crystal  space group  system  theory  remark  result  measured
IrCo2PdSi4  No. 6  -  MACE-MPA-0 (machine-learned potential)  -  volume per atom 13.2 A^3/atom  -
Fe2Co3Ni3  No. 99  -  MS2  -  average DOS within approximately ±0.2 eV of the Fermi level 0.588 states/eV per atom; spin polarisation near the Fermi level -50.09 %; max. atomic spin moment ms 2.900 Bohr magnetons  -
MgInAlO4  No. 74  -  HSE06@PBE  -  theoretical Eg (direct) 4.079 eV  -
Ca6AuSiN2  Fm-3m  -  SCAN  -  average DOS within approximately ±0.2 eV of the Fermi level 0.568 states/eV per atom  -
tetragonal strontium titanium oxide  -  under biaxial strain of -1.2% in the (001) plane  DFT-PBE  doubtful  electron band mass 0.65 m0  unstrained SrTiO3 (I4/mcm): electron mass 1.5 m_e (single crystal, quantum oscillations)
WMo2CrN4  No. 156  -  PET-OMat-S (machine-learned potential)  -  single-crystal elastic constant C44 177.8 GPa  -
molybdenum(IV) selenide (MoSe2)  -  nanosheet, uniaxial strain of +2% in the sheet plane, transverse to the shortest primitive vector  WC  -  theoretical Eg (direct) 1.511 eV  -
AuAlSe2  Pmn21  -  GW (G₀W₀@PBEsol)  -  theoretical Eg (direct) 0.917 eV  -
SnMoS2Se2  No. 156  -  r2SCAN+rVV10  -  average DOS within approximately ±0.4 eV of the Fermi level 0.168 states/eV per atom  -
Y3InN4  No. 65  -  DFT (LDA)  -  mass per unit volume 6.686 g/cm³; mean nearest-neighbour (NN) spacing 2.362 Å; a-axis length 6.676 Å; cell length b 9.618 Å; lattice constant c 3.385 Å; ⟨dNN⟩ (Y site, 6-fold coordination) 2.382 Å  -
KMnPdF5  No. 74  -  PBE+U  -  volume per atom 16.4 A^3/atom  -
ScGa2AlO6  No. 8  -  DFT-PBE  -  mass per unit volume 4.570 g/cm³; mean nearest-neighbour (NN) spacing 1.892 Å; a-axis length 12.52 Å; cell length b 3.099 Å; lattice constant c 5.920 Å; conventional unit-cell parameter β 103.4 °  -
Mg2CdWO6  No. 44  -  LDA+U  doubtful  hole effective mass (harmonic mean over directions) 1.200 m0  -
Fe2Pt3Ni3  No. 115  -  PET-OMat-S (machine-learned potential)  -  compression modulus 85 GPa  -
GeVCSn  No. 156  -  DFT (LDA)  -  total magnetic moment per atom 0.14 μB per atom  -
ReGa2  No. 194  -  DFT-PBEsol  doubtful: it includes the strain energy of another functional's geometry  formation energy 0.36 eV per atom  -
SnGeSi2O8  No. 47  -  PW91  -  hole effective mass (harmonic mean over directions) 1.498 m0  -
rubidium niobate (RbNbO3)  No. 99  using the KNbO3 cell parameters  GW (G₀W₀@PBE)  -  theoretical Eg 2.60 eV  -
ErS2  P4/nmm  -  DFT-PBEsol  -  formation energy -1.69 eV per atom  -
TiSn3S4Te4  No. 12  under +1.8% shear between [100] and [010]  optB88-vdW  -  average DOS within approximately ±0.4 eV of the Fermi level 0.416 states/eV per atom; total energy per atom referenced to zero strain 0.586 meV atom⁻¹; shear stress 0.354 GPa  -
MgCoO2  No. 156  -  rigid-ion Morse (force field)  not the ground state  compression modulus 117 GPa  -
B1 magnesium sulphide  -  -  DFT-PBE  -  volume per atom 18.3 A^3/atom  volume 17.61 Å³/atom (diffraction)
CoZrH3  No. 63  FM ordering  rev-vdW-DF2  -  volume per atom 7.8 A^3/atom  -
In2GaAlO6  No. 187  +1% (0001) biaxial strain, out-of-plane dimension fixed  DFT-PBEsol  -  theoretical Eg 1.64 eV  -
SiCO4  No. 3  +4.5% (001) biaxial strain, out-of-plane dimension fixed  DFT-PBEsol  without LO-TO splitting  highest-frequency Γ mode without LO–TO splitting 1217 1/cm  -
ScCu3In2O6  C2/m  -  DFT-PBEsol  -  shortest bond length from O to its first coordination sphere 1.818 Å; distance from oxygen to the furthest atom in its first coordination sphere 1.827 Å  -
Sc2Ge2Te5  P-3m1  at 8 GPa  rev-vdW-DF2  doubtful: the gap is so narrow that the bands may be crossed or inverted  theoretical Eg (direct) 0.383 eV  -
Sn  Imma  -  RPBE  -  volume per atom 29.7 A^3/atom  Sn (I41/amd): volume 27.05 Å³/atom (diffraction)
Ge2BiSb3Te8  No. 6  -  PBE0@PBE  doubtful: the step to a band edge, which was taken from another method's bands, may not hold here  theoretical Eg 0.99 eV  -
WVP2Br2  No. 187  -  DFT-PBE  doubtful  theoretical Eg 0.00 eV  -
cobalt difluoride (CoF2)  -  nanosheet  DFT-r2SCAN  -  total magnetic moment per atom 1.00 μB per atom  -
TiFe  Pm-3m  -  DFT-r2SCAN  -  average band velocity magnitude at EF 5.313 10⁵ m/s  -